CdGeAs2 (P-4m2) was studied in PET-OMat-S (machine-learned potential), where its polycrystalline shear modulus in the Voigt-Reuss-Hill approximation equals 20.43 GPa, its isotropic Young's modulus in the Voigt–Reuss–Hill (VRH) scheme equals 53.89 GPa, its elastic stiffness coefficient c11 equals 68.85 GPa, its elastic stiffness coefficient c12 equals 39.00 GPa, its elastic stiffness coefficient c13 equals 39.36 GPa and its elastic stiffness coefficient c33 equals 72.65 GPa. In the lab, CdGeAs2 (I-42d) shows a shear modulus of 29.5 GPa and a Young's modulus of 76.2 GPa.
Within PET-OMAD-S (machine-learned potential), NaAg2LaP2 (P-3m1) is found to have a polycrystalline shear modulus in the Voigt-Reuss-Hill approximation of 32.82 GPa, an isotropic Young's modulus in the Voigt–Reuss–Hill (VRH) scheme of 80.33 GPa, an elastic stiffness coefficient c11 of 148.7 GPa, an elastic stiffness coefficient c12 of 41.92 GPa, an elastic stiffness coefficient c13 of 22.04 GPa and an elastic stiffness coefficient c33 of 45.37 GPa.
Zn2PbSe4 (I-42m) (using the Zn2SnSe4 cell parameters) was studied in SevenNet-0 (machine-learned potential), where its polycrystalline shear modulus in the Voigt-Reuss-Hill approximation equals 9.26 GPa, its isotropic Young's modulus in the Voigt–Reuss–Hill (VRH) scheme equals 25.44 GPa, its elastic stiffness coefficient c11 equals 43.37 GPa, its elastic stiffness coefficient c12 equals 29.41 GPa, its elastic stiffness coefficient c13 equals 29.75 GPa and its elastic stiffness coefficient c33 equals 37.52 GPa.
YTi2Co2 (I4/mmm) was studied in MACE-MPA-0 (machine-learned potential), where its polycrystalline shear modulus in the Voigt-Reuss-Hill approximation equals 47.99 GPa, its isotropic Young's modulus in the Voigt–Reuss–Hill (VRH) scheme equals 127.1 GPa, its elastic stiffness coefficient c11 equals 176.1 GPa, its elastic stiffness coefficient c12 equals 101.7 GPa, its elastic stiffness coefficient c13 equals 92.99 GPa and its elastic stiffness coefficient c33 equals 161.3 GPa.
TiMo4Ge3 (I4/mmm) was studied in PET-OMat-S (machine-learned potential), where its polycrystalline shear modulus in the Voigt-Reuss-Hill approximation equals 55.30 GPa, its isotropic Young's modulus in the Voigt–Reuss–Hill (VRH) scheme equals 150.2 GPa, its elastic stiffness coefficient c11 equals 286.8 GPa, its elastic stiffness coefficient c12 equals 73.30 GPa, its elastic stiffness coefficient c13 equals 163.3 GPa and its elastic stiffness coefficient c33 equals 218.0 GPa.
Within MACE-MPA-0 (machine-learned potential), Hf4Si2CN (P-3m1) is found to have a polycrystalline shear modulus in the Voigt-Reuss-Hill approximation of 85.99 GPa, an isotropic Young's modulus in the Voigt–Reuss–Hill (VRH) scheme of 218.2 GPa, an elastic stiffness coefficient c11 of 246.5 GPa, an elastic stiffness coefficient c12 of 104.2 GPa, an elastic stiffness coefficient c13 of 115.1 GPa and an elastic stiffness coefficient c33 of 254.0 GPa.
Within PBEsol, YInOS2 (P4/nmm) is found to have a polycrystalline shear modulus in the Voigt-Reuss-Hill approximation of 38.92 GPa, an isotropic Young's modulus in the Voigt–Reuss–Hill (VRH) scheme of 101.2 GPa, an elastic stiffness coefficient c11 of 150.9 GPa, an elastic stiffness coefficient c12 of 55.42 GPa and an elastic stiffness coefficient c13 of 51.56 GPa.
Within PET-MAD-S 1.6 (machine-learned potential), VMoP2 (P3m1) is found to have a polycrystalline shear modulus in the Voigt-Reuss-Hill approximation of 145.3 GPa, an isotropic Young's modulus in the Voigt–Reuss–Hill (VRH) scheme of 346.9 GPa, a highest Γ-point phonon frequency of the simulation cell of 446.4 cm-1, a relative energy vs. P63/mmc ordering of 38.13 meV per atom, a VRH Poisson's ratio of 0.194 and a speed of sound (longitudinal, polycrystalline) of 7.812 km/s.
Within r²SCAN+rVV10, TlAuSe (P4/nmm) is found to have a polycrystalline shear modulus in the Voigt-Reuss-Hill approximation of 8.34 GPa, an isotropic Young's modulus in the Voigt–Reuss–Hill (VRH) scheme of 23.40 GPa, an elastic stiffness coefficient c11 of 54.11 GPa, an elastic stiffness coefficient c12 of 27.98 GPa, an elastic stiffness coefficient c13 of 38.25 GPa and an elastic stiffness coefficient c33 of 48.26 GPa.
Ni6AgCu (C2/m) was studied in SevenNet-0 (machine-learned potential), where its polycrystalline shear modulus in the Voigt-Reuss-Hill approximation equals 51.11 GPa, its isotropic Young's modulus in the Voigt–Reuss–Hill (VRH) scheme equals 139.9 GPa, its VRH Poisson's ratio equals 0.368, its speed of sound (longitudinal, polycrystalline) equals 5.161 km/s, its polycrystalline transverse sound velocity equals 2.355 km/s and its θD from elastic constants equals 347.2 K.
Within PBEsol, Zr2N2O (I4/mmm) is found to have a polycrystalline shear modulus in the Voigt-Reuss-Hill approximation of 38.62 GPa, an isotropic Young's modulus in the Voigt–Reuss–Hill (VRH) scheme of 107.1 GPa, a highest Γ-point phonon frequency of the simulation cell of 817.9 cm-1, a VRH Poisson's ratio of 0.386, a speed of sound (longitudinal, polycrystalline) of 6.971 km/s and a polycrystalline transverse sound velocity of 3.003 km/s.
GeSi4 (I41/amd) was studied in LDA, where its polycrystalline shear modulus in the Voigt-Reuss-Hill approximation equals 64.63 GPa, its isotropic Young's modulus in the Voigt–Reuss–Hill (VRH) scheme equals 157.3 GPa, its elastic stiffness coefficient c11 equals 187.1 GPa, its elastic stiffness coefficient c12 equals 31.31 GPa and its elastic stiffness coefficient c13 equals 59.60 GPa. Experiment gives Si0.8Ge0.2 (alloy, Fd-3m) a Young's modulus of 141 GPa (polycrystal, n-type, spark plasma sintered, nanoindentation).